Computed values

formula & space group & case & observed & functional & remark & result \\
\hline
trigonal Cu$_{2}$ScLaO$_{4}$ & P$\bar{3}$m1 & - & - & SCAN & - & electron effective mass 1.01 electron masses \\
2H-barium nickelate & P6$_{3}$/mmc & - & volume = 13.20 Å³/atom (diffraction) & PET-OMAD-S+D3(BJ) (machine-learned potential) & - & volume 13 Å³ per atom \\
tetragonal AlGa$_{2}$As$_{3}$ & I$\bar{4}$m2 & - & - & GW (G₀W₀@PBE) & - & computed band gap 1.7 eV \\
Hf4Te3Se5 & Pm & on the lattice of Pt4Te3Se5 & - & DFT-HSE06 & - & computed band gap 0.0 eV \\
L10 IrNb & - & +2% uniaxial strain along [001] & - & DFT (LDA) & - & density of states within about 0.2 eV of the Fermi level 0.888 states/eV per atom; mean Fermi velocity 6.003 10⁵ m/s; uniaxial stress, positive in tension 5.886 GPa \\
trigonal Zr$_{2}$Hf$_{2}$CN$_{3}$ & P3m1 & at 3 GPa & - & DFT-r2SCAN & - & change in volume -1.131 % \\
orthorhombic vanadium pentoxide & Pbam & on the lattice of Ta2O5 & - & GLLB-SC & - & electron effective mass 1.05 electron masses \\
tetragonal PdCo$_{4}$Mn$_{3}$ & P$\bar{4}$m2 & - & - & DFT-r2SCAN & doubtful: two programs disagree under PBEsol & lattice constant a 3.669 Å; mean distance from the Pd site to its 12 nearest neighbours 2.676 Å \\
tetragonal Cr$_{4}$Ta$_{5}$ & I4/mmm & -3% biaxial strain in the (110) plane & - & WC & - & density of states within about 0.2 eV of the Fermi level 0.792 states/eV per atom \\
orthorhombic PtNiNb & Pma2 & - & - & DFT-r2SCAN & - & density of states within about 0.4 eV of the Fermi level 0.906 states/eV per atom; spin polarisation near the Fermi level 4.15 %; largest spin moment on one atom 0.560 μB \\
monoclinic PdHF$_{6}$ & C2/m & -1.5% biaxial strain in the (001) plane & - & r²SCAN+D3(BJ) & - & lattice constant a 4.872 Å; lattice constant b 8.070 Å; lattice constant c 5.134 Å; density 4.094 g/cm³; mean distance to the nearest neighbour 1.595 Å; shortest distance from Pd to its first shell of neighbours 1.865 Å \\
cubic NbHfBaNaO$_{6}$ & F$\bar{4}$3m & - & - & DFT-PBEsol & - & computed smallest direct gap 2.444 eV \\
triclinic Sb$_{2}$S$_{7}$ & P$\bar{1}$ & - & - & SG4 & - & computed band gap 1.1 eV \\
orthorhombic AlAg$_{6}$Ti & Pmm2 & - & - & EAM (force field) & without LO-TO splitting & highest zone-center phonon 221 cm⁻¹ \\
cubic Pt$_{6}$Hf$_{2}$C & Fm$\bar{3}$m & - & - & DFT-HSE06 & - & computed band gap 0.0 eV \\
Ba2IrCuO6 & I4/m & +3% biaxial strain in the (100) plane & - & DFT-HSE06 & doubtful & largest spin moment on one atom 1.656 μB \\
cubic Ta$_{2}$Mg$_{2}$O$_{7}$ & Fd$\bar{3}$m & - & - & vdW-DF2 & - & bulk modulus 133 GPa \\
tetragonal Al$_{4}$Ba & I4/mmm & -1.5% biaxial strain in the (001) plane & - & DFT-PBEsol & - & density of states within about 0.2 eV of the Fermi level 0.260 states/eV per atom; energy relative to the unstrained cell 3.207 meV/atom; mean in-plane stress, positive in tension -1.553 GPa \\
TlAlPo2 & I4/mcm & - & - & DFT-PBEsol & - & extinction coefficient at 193 nm 2.194 \\
LaCu2AsP & Cmcm & - & - & AM05 & doubtful: it includes the strain energy of another functional's geometry & formation energy -0.7 eV per atom \\
monoclinic Mo$_{2}$W$_{6}$Nb$_{3}$ & C2/m & - & - & DFT-r2SCAN & - & density of states within about 0.4 eV of the Fermi level 0.430 states/eV per atom \\
tetragonal CoFe$_{8}$ & I4/mmm & - & - & GAM & - & volume 12 Å³ per atom \\
V6MnCo & Cmmm & at 10 GPa & - & DFT-HSE06 & - & density of states within about 0.4 eV of the Fermi level 0.599 states/eV per atom \\
ZrCo3Ge2Si2 & Pm & - & - & DFT (LDA) & doubtful: it includes the strain energy of another functional's geometry & formation energy -0.4 eV per atom \\